We ran DFT-r2SCAN on MnIr2B3 in P-62m and found that its mean atomic volume is 10 Å^3/atom.
As measured, U3Si (Pm-3m) has a volume of 20.52 Å³/atom (diffraction). We ran DFT-PBE on U3Si in No. 63 and found that its mean atomic volume is 20 Å^3/atom.
We ran r2SCAN+rVV10 on CsBeHBr2 in No. 19 and found that its mean atomic volume is 27 Å^3/atom.
When K5CuSb2 in No. 166 is calculated with HSEsol, the mean atomic volume is 35 Å^3/atom.
We ran DFT-r2SCAN on Fe3Co4Ir in No. 229 and found that its mean atomic volume is 12 Å^3/atom.
When K2CeBr6 in C2/m is calculated with r2SCAN+rVV10, the mean atomic volume is 34 Å^3/atom.
When La2PtN2 in No. 139 is calculated with DFT-HSE06, the mean atomic volume is 18 Å^3/atom.
We ran DFT-PBE on Cs3MnS4 in No. 217 and found that its mean atomic volume is 37 Å^3/atom.
We ran DFT-r2SCAN on CaBr2F8 in No. 124 and found that its mean atomic volume is 17 Å^3/atom.
We ran DFT-PBE on CaGd2 in Fd-3m and found that its mean atomic volume is 37 Å^3/atom.
We ran DFT-r2SCAN on Cu2MgO4 in P2/m and found that its mean atomic volume is 10 Å^3/atom.
When CsRb3NaI3 in No. 221 is calculated with r2SCAN+rVV10, the mean atomic volume is 55 Å^3/atom.
Measurements on LuRhGe (Pnma) find a volume of 17.73 Å³/atom (diffraction). We ran DFT-PBEsol on LuRhGe in No. 62 and found that its mean atomic volume is 17 Å^3/atom.
When KFeTe2 in C2/m is calculated with DFT-r2SCAN, the mean atomic volume is 35 Å^3/atom.
We ran DFT-HSE06 on CrAsO4 in No. 109 and found that its mean atomic volume is 9 Å^3/atom.
When Li2TcCl6 in No. 65 is calculated with r2SCAN+rVV10, the mean atomic volume is 21 Å^3/atom.
Measurements on KAuTe (P63/mmc) find a volume of 30.36 Å³/atom (diffraction). We ran HSEsol on KAuTe in Cmcm and found that its mean atomic volume is 35 Å^3/atom.
We ran DFT-r2SCAN on VTeS in No. 12 and found that its mean atomic volume is 24 Å^3/atom.
When CaCrCl4 in No. 2 is calculated with r2SCAN+rVV10, the mean atomic volume is 25 Å^3/atom.
When NaAcSe2 in No. 166 is calculated with r2SCAN+rVV10, the mean atomic volume is 30 Å^3/atom.
When BaPt3ZnSi4 in No. 63 is calculated with DFT-PBEsol, the mean atomic volume is 18 Å^3/atom.
We ran HSEsol on RbTlCl2 in No. 225 and found that its mean atomic volume is 28 Å^3/atom.
As measured, Ba2CoSi2O7 (P-421m) has a volume of 14.85 Å³/atom (293 K, diffraction). When Ba2CoSi2O7 in P-421m is calculated with r2SCAN+U, the mean atomic volume is 15 Å^3/atom.
When Tl2HgBe2F8 in P-3 (no spin) is calculated with r2SCAN+rVV10, the mean atomic volume is 16 Å^3/atom.